Calculated properties

* rhombohedral Ca3HgO6Pb (R-3c): r2SCAN meta-GGA ΔHf -2.0 eV/atom
* tetragonal lithium indium oxide (P41212): r2SCAN meta-GGA ΔHf -1.8 eV/atom
* Ac2Ti2O7 (Cmc21): r2SCAN meta-GGA density ρ 7.51 g/cm^3, cohesive energy 6.94 eV/atom
* Ni2MnO4 (C2/c): r2SCAN+U average volume per atom 10 Å3/atom
* cubic Co2SnY (Fm-3m): r2SCAN meta-GGA density ρ 7.95 g/cm^3, formation energy with respect to competing phases 197 meV atom⁻¹, cohesive energy 4.44 eV/atom, DOS(EF) 0.27 per eV per atom
* cubic NSeTa (P213): DD-r2SCANH with spin-orbit coupling calculated band gap 1.7 eV
* tetragonal Co2LuSi2 (I4/mmm): DFT (PBE) density ρ 8.16 g/cm^3, formation energy with respect to competing phases -76 meV atom⁻¹, cohesive energy 5.47 eV/atom, DOS(EF) 0.52 per eV per atom
* BaNdMn2O6 (P4/mmm): r2SCAN meta-GGA ΔHf -2.8 eV/atom
* monoclinic As2CrO7 (P21), element: Li: the filling of voids (a learned potential's choice of filling) incorporated Li content x (atoms/f.u.) 1
* orthorhombic B2OTi3 (Cmmm): DFT (PBE) average volume per atom 10 Å3/atom
* orthorhombic Ga2LaNi (Cmcm): r2SCAN+rVV10 ΔHf -0.7 eV/atom
* orthorhombic Au2PdSn (Pmmn): r2SCAN meta-GGA shear modulus 23 GPa, Young's modulus of elasticity 66 GPa
* orthorhombic B6FeNpU (Pbam): r2SCAN meta-GGA ΔHf -0.5 eV/atom
* spinel magnesium thioaluminate: HSE06 hybrid DFT calculated band gap 3.5 eV [experiment: MgAl2S4 (Pnma): band gap 4.33 eV (single crystal, 13 K, optical absorption)]
* trigonal As2Mn2Y (P-3m1): r2SCAN meta-GGA maximum local magnetic moment 3.87 Bohr magnetons, saturation magnetic polarisation Js 0.00 T, absolute DOS spin polarization at EF 0.0 %, E(lowest non-FM order) − E(FM) -246 meV per magnetic atom
* YbHfTa3Ge4 (P21): r2SCAN meta-GGA magnetic moment per atom 0.0 Bohr magnetons per atom
* orthorhombic hydrogen fluoride (Cmc21): DFT (PBE) density ρ 1.41 g/cm^3, formation energy with respect to competing phases -532 meV atom⁻¹, cohesive energy 3.30 eV/atom [experiment: HF (solid, Cmc21): density 1.663 g/cm³ (solid state)]
* cubic Cl4CoLi2 (Fd-3m): r2SCAN+U magnetic moment per atom 0.0 Bohr magnetons per atom [experiment: Cl4CoLi2 (Cmmm): saturation moment per atom 0.34 μB (powder, in a saturating field, 2.5 K, SQUID magnetisation at 70 kOe)]
* orthorhombic BBeNi (Cmcm): r2SCAN meta-GGA shear modulus 116 GPa, Young's modulus of elasticity 291 GPa
* orthorhombic BiSm2 (Pnma): the free ion's multiplets effective magnetic moment of the free f ion at 300 K 1.6 Bohr magnetons
* hexagonal AsPd (P63/mmc): r2SCAN+rVV10 magnetic moment per atom 0.0 Bohr magnetons per atom
* cubic F6TaTl (Fm-3m): r2SCAN0 calculated minimum vertical gap between the valence and conduction bands 7.56 eV, density ρ 3.94 g/cm^3, formation energy with respect to competing phases 21 meV atom⁻¹
* monoclinic Ni7O8 (C2/m): r2SCAN+U density ρ 6.32 g/cm^3, formation energy with respect to competing phases 59 meV atom⁻¹, DOS(EF) 0.27 per eV per atom
* FeGeF6 (P-1): r2SCAN+U magnetic moment per atom 0.0 Bohr magnetons per atom